Simulation summary

Within DFT (r2SCAN), SrPdMg (P6̄m2) is found to have a resistivity times mean free path, ρλ (in the basal plane) of 15.05 10⁻¹⁶ Ω m² and a resistivity times mean free path, ρλ (along c) of 23.21 10⁻¹⁶ Ω m².

InAlN₂ (P3m1) was studied in DFT (LDA), where its mean electron effective mass equals 0.16 electron masses.

Within GFN1-xTB (tight binding), Ga6NP4As (P3m1) (remark: without LO-TO splitting) is found to have a highest zone-center phonon frequency of 416 cm⁻¹.

Within DFT (PBEsol), Sc₂HfCu (P4/mmm) (under uniaxial strain of -1% in the [001] direction) is found to have a lowest optical phonon at the zone centre (negative if imaginary) of 106.2 cm⁻¹.

TaAs (tantalum arsenide) (I4₁md) (under uniaxial strain of +1.5% in the [001] direction) was studied in r2SCAN+SOC, where its energy relative to the unstrained cell equals 2.241 meV/atom and its uniaxial stress, positive in tension equals 2.770 GPa.

Within MEAM (force field), Pt₇Ni₂ (P3̄1m) (remark: without LO-TO splitting) is found to have a highest zone-center phonon frequency of 200 cm⁻¹.

Cr₃Si (trichromium silicide) (Fm3̄m) (under uniaxial strain of +1.6% in the [001] direction) was studied in DFT (r2SCAN) (remark: doubtful), where its density equals 6.291 g/cm³, its mean distance to the nearest neighbour equals 2.508 Å, its shortest distance from Si to its first shell of neighbours equals 2.508 Å, its longest distance from Si to its first shell of neighbours equals 2.508 Å and its mean transverse strain equals -0.405 %. Experimentally, unstrained Cr3Si (A15, Pm-3n) has a density of 6.52 g/cm³ (pycnometric).

Within Hartree-Fock, InBiO₄ (Cmmm) is found to have a volume of 12.8 Å³ per atom.

beta-gallium selenide (P = 2 GPa) was studied in GW (G₀W₀@HSE06), where its computed band gap equals 2.04 eV. Experimentally, GaSe (P63/mmc) at ambient pressure has a band gap of 1.98 eV (295 K, optical absorption).

Within DFT (LDA), CaCu4P2 (R-3m) (remark: doubtful: it includes the strain energy of another functional's geometry) is found to have a formation energy of -0.46 eV per atom.

AgNi₅ (Pmmm) was studied in EAM (force field), where its shear modulus (Hill average) equals 50.24 GPa, its Young's modulus (Hill average) equals 133.5 GPa, its Poisson's ratio (Hill average) equals 0.329, its longitudinal speed of sound in a polycrystal equals 4.667 km/s, its transverse speed of sound in a polycrystal equals 2.357 km/s and its elastic Debye temperature equals 341.0 K.

Within DFT (r2SCAN), InAlP₂ (P4̄m2) (biaxial ε_∥ = -1.5%, (100) plane) is found to have a static dielectric constant of 10.8.